Simulation summary

Cr-Fe-Al compound Cr2FeAl (#47), +1.2% biaxial strain in the (001) plane | DFT-PBEsol (remark: doubtful) | lowest optical-branch frequency at the BZ center (negative for an imaginary mode) 140.3 cm⁻¹
Cd4SSe2Te (#115) | PET-OMAD-S (machine-learned potential) (remark: without LO-TO splitting) | highest-frequency Γ mode without LO–TO splitting 249 cm⁻¹
ordered AlAs0.8Sb0.2 (#160) | evGW0@PBEsol | calculated direct band gap 1.814 eV
α-Ga2O3 (#167) | DFT-r2SCAN | average volume per atom 9.7 Å3/atom [measured: Ga2O3 (C2/m): volume 10.44 Å³/atom (273 K, diffraction)]
Rh-Zn-Al compound Rh2ZnAl (#225) | SOGGA11 (remark: without LO-TO splitting) | highest-frequency Γ mode without LO–TO splitting 272 cm⁻¹
CdN6 (C2), +2.4% uniaxial strain along [100] | DFT-r2SCAN | calculated direct band gap 2.756 eV
MgSb4O8 (P-1) | DFT-r2SCAN (remark: without LO-TO splitting) | highest-frequency Γ mode without LO–TO splitting 649 cm⁻¹
In3GaSb2As2 (P3m1) | WC | calculated band gap E_g 0.00 eV
MoGeO2 (C2/m), -2% biaxial strain in the (010) plane | DFT-r2SCAN (remark: doubtful) | ΔE vs. the undeformed cell 9.114 meV atom⁻¹
Nb-W-Mo compound NbW4Mo (#12), +1.5% uniaxial strain along [010] | WC | electronic density of states near the Fermi level (within about 0.2 eV) 0.405 states/eV per atom | ΔE vs. the undeformed cell 3.690 meV atom⁻¹ | uniaxial stress σ (positive in tension) 4.916 GPa
HfHgS2 (hafnium mercury sulfide) (#166) | DFT-HSE06 | calculated direct band gap 0.758 eV
GePb3 (#122) | DFT-r2SCAN (remark: without LO-TO splitting) | highest-frequency Γ mode without LO–TO splitting 175 cm⁻¹
Zn3Ga (I4/mmm) | PET-OMAD-S (machine-learned potential) (remark: without LO-TO splitting) | highest-frequency Γ mode without LO–TO splitting 178 cm⁻¹
K2Au2SeS (#26) | DFT-r2SCAN | hole effective mass (harmonic mean over directions) 1.984 mₑ | highest phonon frequency at q = 0 for the cell used in the calculation 327.4 cm⁻¹ | enthalpy of mixing ΔH_mix from the Pnma end members KAuS and KAuSe 2.059 meV atom⁻¹
NbCrN (niobium chromium nitride) (#129) | DFT-PBEsol (remark: without LO-TO splitting) | highest-frequency Γ mode without LO–TO splitting 588 cm⁻¹
CsRb3H4Se4 (#1), -2% uniaxial strain along [100] | DFT-HSE06 | calculated band gap E_g 3.64 eV
Cd4BeSeTe4 (#160) | DFT-HSE06 | average volume per atom 31.4 Å3/atom
D019 Mn3Sn | WC | magnetic moment per atom 2.41 Bohr magnetons per atom
Mg-Sc-In compound MgSc2In (#12) | DFT-HSE06 | average volume per atom 22.5 Å3/atom
Nb3Ru6InGa2 (Immm) | optB88-vdW (remark: doubtful: it includes the strain energy of another functional's geometry) | enthalpy of mixing ΔH_mix from the Fm-3m end members NbRu2Ga and NbRu2In 8.244 meV atom⁻¹
GdCoSi3 (gadolinium cobalt silicide) (#42) | DFT-PBEsol | average volume per atom 15.4 Å3/atom
c-BN | DD-r2SCANH | calculated direct band gap 11.64 eV [measured: BN (hexagonal (layered), P63/mmc): smallest direct gap 6.42 eV (film, 300 K, photocurrent excitation spectroscopy)]
ordered PbS0.6Se0.4 (#166), -3% uniaxial strain along [0001] | DFT (LDA) | ΔE vs. the undeformed cell 3.787 meV atom⁻¹ | uniaxial stress σ (positive in tension) -1.482 GPa
ordered SrSb2.5As0.5 (#8) | DFT-PBEsol | average volume per atom 31.1 Å3/atom
Li3PO4 (#164) | DFT-r2SCAN | calculated band gap E_g 6.35 eV [measured: Li3PO4 (Pnma): optical gap 8.16 eV (single crystal, 293 K, optical absorption edge at K = 100 cm-1)]
Ga3Al3P2Sb4 (#156), -0.75% uniaxial strain along [11-20] | DFT-PBEsol | ΔE vs. the undeformed cell 0.291 meV atom⁻¹ | uniaxial stress σ (positive in tension) -0.580 GPa
Hf-Pd compound Hf4Pd (#139), on the lattice of Ti4Pd | revTPSS | calculated band gap E_g 0.00 eV
Al3As2Sb (#44) | DFT (LDA) (remark: doubtful) | hole effective mass (harmonic mean over directions) 0.207 mₑ
HfAg2 (P4/nmm), at 7.5 GPa | DFT-r2SCAN | dilatation ΔV/V -5.776 %
AlPS2Se2 (#5) | PET-OMAD-S+D3(BJ) (machine-learned potential) (remark: doubtful: it relaxed to a cell whose proportions differ from the given one's by over 8%) | heat of formation -0.48 eV per atom
OsAlO4 (P21/c) | DFT-PBEsol | lowest optical-branch frequency at the BZ center (negative for an imaginary mode) 160.0 cm⁻¹
Rb3CrO3F3 (#146) | HISS (remark: without LO-TO splitting) | highest-frequency Γ mode without LO–TO splitting 1004 cm⁻¹